As measured, CuCNS (rhombohedral beta-CuCNS, R3m) has a smallest direct gap of 3.84 eV (film, UV-vis absorption). Within PBEsol0, rhombohedral β-CuCNS (+1% uniaxial deformation along [11-20]) is found to have a calculated minimum vertical band gap of 4.342 eV.

MoBa₃O₆ (C2/m, No. 12) was studied in AK13, where its calculated minimum vertical band gap equals 2.848 eV.

Within DFT-HSE06, Sn₂Ge₂SSe₃ (R3m, No. 160) is found to have a calculated minimum vertical band gap of 0.489 eV.

In experiments on InN (zincblende, F-43m) at ambient pressure, the band gap is 0.61 eV (direct). InN (F-43m) (at 2.5 GPa) was studied in DFT-HSE06, where its calculated minimum vertical band gap equals 0.603 eV.

In the lab, Cu2SrSiS4 (P31) shows a smallest direct gap of 3.4 eV (powder, diffuse reflectance). Within HISS, Cu₂SrSiS₄ (I-42m, No. 121) is found to have a calculated minimum vertical band gap of 2.976 eV.

Within GW (G₀W₀@PBEsol), CuRb₂Cs₃Sb₂ (R-3m, No. 166) is found to have a calculated minimum vertical band gap of 1.924 eV.

Within evGW0@PBEsol, AuAlS2 (C2/c) (+1.5% biaxial strain in the (001) plane, other dimensions held) is found to have a calculated minimum vertical band gap of 1.911 eV.

Within vdW-DF-cx, Mg₂H₂O₃ (P-3m1, No. 164) (-3% uniaxial deformation along [11-20]) is found to have a calculated minimum vertical band gap of 3.940 eV.

Sn₂CdZnP₂As₂ (C2, No. 5) (+1% uniaxial deformation along [001]) was studied in DFT-HSE06, where its calculated minimum vertical band gap equals 0.870 eV, its strain energy E_s equals 0.462 meV atom⁻¹ and its σ_uniaxial (tensile > 0) equals 0.592 GPa.

Within PBEsol+D3(BJ), sinoite (Si₂N₂O) is found to have a calculated minimum vertical band gap of 5.034 eV.

B2AsSb (R3m) (+3% uniaxial strain along [1-100]) was studied in evGW0@r²SCAN, where its calculated minimum vertical band gap equals 1.799 eV.

Within rev-vdW-DF2, In₂LaCsI₆ (R3, No. 146) (+1.6% biaxial strain in (0001), no Poisson relaxation) is found to have a calculated minimum vertical band gap of 2.086 eV.

TiSiC₂ (R3m, No. 160) (1.5 GPa) was studied in DFT-HSE06, where its calculated minimum vertical band gap equals 2.218 eV.

Pd₄Ba₄Te₃Se (Imm2, No. 44) (+3% (010) biaxial strain) was studied in DFT-r2SCAN (remark: doubtful: the gap is so narrow that the bands may be crossed or inverted), where its calculated minimum vertical band gap equals 0.120 eV.

Within DFT-r2SCAN, Zn₃CdMgO₅ (Imm2, No. 44) is found to have a calculated minimum vertical band gap of 1.068 eV.

Zn₂Mg₄S₄TeSe (Cm, No. 8) (+1.5% shear deformation between [001] and [010]) was studied in DFT-HSE06, where its calculated minimum vertical band gap equals 3.509 eV, its strain energy E_s equals 0.306 meV atom⁻¹ and its shear stress equals 0.274 GPa.